{"compound": "beta′-Ni2TiAl", "method": "r2SCAN+D3", "E_f [eV per atom]": -0.65}
{"compound": "geikielite (MgTiO3)", "experimental value": "formation enthalpy = -1572.6 kJ/mol (geikielite, 298.15 K)", "method": "PET-OMATPES (a learned potential that was trained on r2SCAN), at its own relaxed structure and not DFT's", "E_f [eV per atom]": -3.22}
{"compound": "In2BP3O12", "space_group": "P63/m", "method": "HSE06", "E_f [eV per atom]": -2.23}
{"compound": "cubic Laves phase PrPt2", "method": "PBEsol", "E_f [eV per atom]": -1.01}
{"compound": "ZnAl2O4 spinel", "space_group": "Fd-3m", "experimental value": "formation enthalpy = -2071.1 kJ/mol, or -3.0665 eV/atom (cubic, 298 K)", "method": "LDA", "E_f [eV per atom]": -2.99}
{"compound": "orthorhombic perovskite LaInO3", "method": "RPBE", "E_f [eV per atom]": -2.32}
{"compound": "sulvanite (Cu3VS4)", "method": "r2SCANh", "E_f [eV per atom]": -0.75}
{"compound": "Cs2CdGe3S8", "space_group": "P212121", "method": "HSE06", "E_f [eV per atom]": -0.80}
{"compound": "δ-AuSn", "experimental value": "formation enthalpy = -30.5 kJ/mol (at 273 K, by metal solution calorimetry)", "method": "HSE06+D3", "E_f [eV per atom]": -0.14}
{"compound": "BiCuOSe", "space_group": "P4/nmm", "method": "HSE06, corrected for spin-orbit coupling", "E_f [eV per atom]": -0.58}
{"compound": "LiAlO2", "space_group": "P41212", "experimental value": "formation enthalpy = -1190 kJ/mol (298 K, Kubaschewski's thermochemical tables)", "method": "MS2", "E_f [eV per atom]": -2.81}
{"compound": "rock-salt TaN", "experimental value": "TaN (phase not stated): formation enthalpy = -252.4 kJ/mol, or -1.308 eV/atom (298 K)", "method": "BEEF-vdW, with its ensemble's spread", "E_f [eV per atom]": -0.74}
{"compound": "scheelite-type BaMoO4", "space_group": "I41/a", "experimental value": "formation enthalpy = -1547 kJ/mol (powder, 298.15 K, solution calorimetry)", "method": "vdW-DF-cx", "E_f [eV per atom]": -2.65}
{"compound": "BaH2", "space_group": "Pnma", "experimental value": "formation enthalpy = -179 kJ/mol, or -0.617 eV per atom (at 298 K, by solution calorimetry)", "method": "revPBE", "E_f [eV per atom]": -0.45}
{"compound": "Cs3Bi2Br9", "space_group": "P-3m1", "method": "AM05", "E_f [eV per atom]": -1.24}
{"compound": "CrAs", "space_group": "Pnma", "method": "B3LYP", "E_f [eV per atom]": -0.35}